{"formula": "Zn2PBr", "sg": "R3m, rhombohedral", "case": "2D sheet, number of layers: 1", "xc": "PBE+rVV10L", "calculated minimum direct band gap [eV]": 0.362}
{"formula": "Cd3SSeTe", "sg": "P3m1, trigonal", "xc": "revPBE", "remark": "doubtful: it includes the strain energy of another functional's geometry", "E_form [eV atom⁻¹]": -0.50}
{"formula": "β-silicon nitride", "xc": "GGA-PBEsol", "E_form [eV atom⁻¹]": -1.22, "experimental value": "formation enthalpy -828 kJ/mol (powder, 298.15 K, fluorine combustion calorimetry)"}
{"formula": "Bi2BrI5", "case": "sheet", "xc": "GGA-PBEsol", "remark": "doubtful", "E_vac − E_VBM [eV]": 6.58}
{"formula": "cubic calcium titanate", "xc": "PET-OMat-S+D3(BJ) (machine-learned potential)", "average volume per atom [Å³/atom]": 11.5, "experimental value": "CaTiO3 (Pnma): volume 11.17 Å³/atom (diffraction)"}
{"formula": "Ni-Mn-Fe compound Ni2MnFe", "sg": "P4/mmm, tetragonal", "xc": "GGA-PBE", "polycrystalline shear modulus in the Voigt-Reuss-Hill approximation [GPa]": 70.93, "modulus of elasticity (Hill average) [GPa]": 184.6, "c11 [GPa]": 256.1, "c12 [GPa]": 47.40, "c13 [GPa]": 145.7, "c33 [GPa]": 235.2}
{"formula": "MgGeO3", "sg": "C2/m", "xc": "GGA-PBE", "average volume per atom [Å³/atom]": 10.5, "experimental value": "MgGeO3 (C2/c): volume 10.88 Å³/atom (293 K, diffraction)"}
{"formula": "GeSi2", "sg": "Cm", "case": "neutral Si vacancy (site 3 of 8), 24-atom cell, Si-rich", "xc": "RPBE", "remark": "doubtful: it includes the strain energy of another functional's geometry", "ΔEf [eV]": 1.91}
{"formula": "L12 LaPd3 (1 1 1)", "case": "7.2 Å thick film", "xc": "optB88-vdW", "N(E) within ~0.2 eV of EF [states/eV per atom]": 0.459}
{"formula": "Ge3Si13", "sg": "Cm", "case": "neutral H interstitial, 32-atom cell, Si-rich", "xc": "SevenNet-0 (machine-learned potential)", "ΔEf [eV]": 0.86}
{"formula": "ordered SiTe0.5S1.5", "sg": "C2, monoclinic", "case": "neutral sulfur monovacancy (VS) (site 1 of 2), 36-atom host supercell", "xc": "GGA-PBE", "mean radial displacement of the defect's first coordination shell (positive outward) [angstrom]": -0.374, "largest displacement of a host atom [angstrom]": 0.593}
{"formula": "brannerite-type cadmium metavanadate (0 1 0)", "sg": "C2/m, monoclinic", "case": "7.1 Å thick film", "xc": "GGA-PBEsol", "calculated minimum direct band gap [eV]": 2.297}
{"formula": "InGa3S4", "case": "sheet", "xc": "GGA-PBE", "remark": "doubtful", "electron affinity (EA) [eV]": 4.20}
{"formula": "KScO2 (potassium scandium oxide)", "sg": "R-3m, rhombohedral", "xc": "DFT-LDA", "average volume per atom [Å³/atom]": 12.9}
{"formula": "TiSiC2 (11-20)", "sg": "R3m, rhombohedral", "case": "9.5 Å thick film", "xc": "DFT-LDA", "calculated minimum direct band gap [eV]": 0.913}
{"formula": "NiNb2S5 (nickel niobium sulfide)", "sg": "Cmcm, orthorhombic", "xc": "PBE+D3(BJ)", "E_form [eV atom⁻¹]": -1.01}